Simulation summary

crystal, space group, system, theory, result, measured
tetragonal Fe2Ba2O5, P4/mmm, ↑↑↓↓, PBEsol+U, highest spin moment of any atom 3.695 μB, "BaFeO2.5 (monoclinic vacancy-ordered perovskite, P21/c): ordered moment = 3.8 μB (for Fe, 300 K, neutron powder diffraction)"
rhombohedral AlNiLa2O6, R-3, AFM stacking of FM (10-11) layers, DFT (PBEsol), highest spin moment of any atom 0.722 μB; relative energy E_rel (FM-initialized state taken as zero) -28.27 meV per Ni atom, -
orthorhombic BiVLuO, Pmma, -, hybrid DFT (HSE06), highest spin moment of any atom 2.556 μB, -
tetragonal FeCaSrGeO6, P4_2/mmc, -, hybrid DFT (HSE06), highest spin moment of any atom 3.669 μB, -
orthorhombic Cu3SrO4, Cmmm, -, r²SCAN-L, highest spin moment of any atom 0.482 μB, -
trigonal MoNa2F6, P-31m, +0.75% isotropic strain within the (10-10) plane, DFT (r2SCAN), highest spin moment of any atom 1.720 μB; E(ε) − E(0) -19.91 meV atom⁻¹; mean in-plane normal stress in the tension-positive convention 0.229 GPa, -
trigonal ordered La3MnIn0.5Ga0.5S7, P3, AFM stacking of FM (0001) layers, r²SCAN+rVV10, highest spin moment of any atom 4.354 μB; ΔE vs. FM start -88.94 meV per Mn atom, -
monoclinic NiLaBaSbO6, Cm, -, PBE0-1/3, highest spin moment of any atom 1.779 μB, -
triclinic C4H24Cl2N8NiO8S4, P-1, -, PBEsol+SOC, highest spin moment of any atom 1.465 μB; largest absolute orbital contribution to an atom's magnetic moment 0.113 μB, -
tetragonal Rh8Fe2TaZrMg4, I4/mmm, -, DFT (PBEsol), highest spin moment of any atom 3.177 μB, -
cubic VNaAgF6, F-43m, -, SCAN, highest spin moment of any atom 1.010 μB, -
Sr2CrNbO6, C2/m, spins ferromagnetic, DFT (r2SCAN), highest spin moment of any atom 2.734 μB, -